First-principles data

## orthorhombic TiCoPtAl [Pmmm], biaxially strained by -1.6% in the (001) plane
DFT-PBEsol results
net spin moment: 0.21 μB/atom

## YSc2N3 [Cmcm]
DFT-PBE results
remark: doubtful: the gap is so narrow that the bands may be crossed or inverted
theoretical minimum vertical band gap: 0.200 eV

## Sc3Al2N5 [R-3m], -0.75% uniaxial strain along [11-20]
DFT-PBE results
theoretical VBM–CBM gap: 0.49 eV

## trigonal Ga3Al2BN6 [P3m1]
DFT-PBE results
theoretical VBM–CBM gap: 2.65 eV

## tetragonal LuSiGeNbO8 [I-4m2]
MACE-MPA-0 (machine-learned potential) results
E_f: -2.77 eV/atom

## B2 MnNi [Pm-3m], biaxially strained by -1.2% in the (110) plane
PBE+rVV10L results
remark: not the ground state
net spin moment: 0.00 μB/atom

## cubic perovskite PbTiO3
vdW-DF2 results
atomic volume: 13.2 Å^3/atom
measured: PbTiO3 (P4mm): volume 12.67 Å³/atom (158 K, diffraction)

## tetragonal Mg2TlInH6 [P4/mmm], biaxially strained by +1.2% in the (100) plane
PET-OMat-S (machine-learned potential) results
atomic volume: 13.2 Å^3/atom

## ordered W0.5Mo0.5S2, freestanding sheet, in-plane ε_xx = ε_yy = +0.75%
HSEsol results
theoretical VBM–CBM gap: 2.31 eV

## cubic Zr2CO [Fd-3m]
DFT-PBEsol results
near-Fermi-level density of states (DOS, window half-width ≈ 0.4 eV): 0.287 states/eV per atom

## tetragonal VO2 [I41/amd], lattice parameters set to HfO2 values
DFT-PBE results
theoretical VBM–CBM gap: 0.00 eV
measured: unstrained VO2 (phase not stated): band gap 0.6 eV (approximate value)

## orthorhombic TiPtSi [Pnma], biaxially strained by +0.8% in the (001) plane
PET-OMAD-S (machine-learned potential) results
strain energy per atom: 1.813 meV/atom
half-trace of the in-plane stress tensor (compression negative): 2.447 GPa

## SiC [Cm]
DFT (LDA) results
E_f: 0.45 eV/atom
measured: SiC (phase not stated): formation enthalpy -65.3 kJ/mol, or -0.338 eV/atom (298 K)

## rhombohedral BiRuFe2O6 [R3]
SevenNet-l3i5 (machine-learned potential) results
lowest optical phonon frequency at Γ (imaginary shown as negative): 98.07 cm⁻¹

## monoclinic HfSnS2Se2 [Pm]
PBE+D3(BJ) results
atomic volume: 23.9 Å^3/atom

## romarchite (SnO), biaxially strained by +1.2% in the (001) plane
PBE+D3 results
atomic volume: 18.7 Å^3/atom
measured: unstrained SnO (P4/nmm): volume 18.13 Å³/atom (296 K, diffraction)

## trigonal InSb2AlN4 [P3m1]
MACE-MPA-0 (machine-learned potential) results
atomic volume: 16.5 Å^3/atom

## trigonal Sc3GaAl2N6 [P3m1]
PET-OMat-S (machine-learned potential) results
atomic volume: 12.8 Å^3/atom

## γ′-Fe4N [Pm-3m], spins alternating (111) planes
DFT-PBE results
atomic volume: 10.6 Å^3/atom
measured: Fe4N (P-43m): volume 10.89 Å³/atom (diffraction)

## HgZn3S2Se2 [Amm2], +2% biaxial strain in the (010) plane
PBE0@PBE results
theoretical minimum vertical band gap: 2.348 eV

## vacancy-ordered double perovskite Cs2PtCl6 [Fm-3m], +0.75% biaxial strain in the (001) plane
DFT-PBEsol results
density: 4.186 g/cc
average nearest-neighbor distance: 2.610 Å
shortest center-to-vertex distance in the Cl coordination polyhedron: 2.323 Å
first-shell Cl bond distance (max.): 2.323 Å
strain component in the direction normal to (001): -0.645 %
measured: unstrained Cs2PtCl6 (Fm-3m): density 4.197 g/cm³

## hexagonal AuCd [P63/mmc]
DFT-PBE results
near-Fermi-level density of states (DOS, window half-width ≈ 0.2 eV): 0.266 states/eV per atom
average electron speed at the Fermi level: 11.27 10⁵ m/s
polarization-averaged intraband plasma energy: 6.777 eV
ħω_p,ab: 6.853 eV
Drude ħω_p (c-axis component): 6.621 eV
(ρλ)_avg over directions: 13.26 10⁻¹⁶ Ω m²

## Au
MACE-MPA-0 (machine-learned potential) results
VRH shear modulus G: 19.48 GPa
Young's modulus E in the Hill approximation: 55.76 GPa
single-crystal elastic constant C11: 151.0 GPa
single-crystal elastic constant C12: 127.2 GPa
single-crystal elastic constant C44: 27.17 GPa
measured: shear modulus 28 GPa (fcc, 293 K), Young's modulus 78 GPa (isotropic), C11 187 GPa (fcc, single crystal), C12 163.1 GPa (single crystal, 300 K, adiabatic), C44 42 GPa (fcc)

## rhombohedral ordered AlP0.5As0.5 [R3m], biaxially strained by -3% in the (0001) plane
GFN1-xTB (tight binding) results
strain energy per atom: 19.08 meV/atom
half-trace of the in-plane stress tensor (compression negative): -4.977 GPa

## Mn4H5 [P-42m], on the lattice of Ti4H5
DFT-PBE results
average nearest-neighbor distance: 1.883 Å
average Mn-site bond length (5 nearest neighbors): 1.885 Å

## hexagonal HfAuGa [P-6m2]
PET-OMAD-S (machine-learned potential) results
E_f: -0.57 eV/atom

## Si2N2O [Cmc21], +3% biaxial strain in the (001) plane
DFT-PBEsol results
strain energy per atom: 23.43 meV/atom
half-trace of the in-plane stress tensor (compression negative): 10.65 GPa

## tetragonal Sr2CaV2O7 [I4/mmm]
PBE+U results
E_f: -2.96 eV/atom

## orthorhombic TaS [Pnma], lattice parameters set to VS values
DFT-PBE results
near-Fermi-level density of states (DOS, window half-width ≈ 0.4 eV): 0.466 states/eV per atom

## monoclinic TaNbO5 [Pm]
HSE06@PBE results
theoretical VBM–CBM gap: 3.70 eV

## tetragonal AuCuSn [I4/mmm]
PBE+D3(BJ) results
theoretical VBM–CBM gap: 0.00 eV

## rhombohedral CoZnAsBr [R3m], biaxially strained by -2.4% in the (0001) plane
DFT-PBEsol results
atomic volume: 18.8 Å^3/atom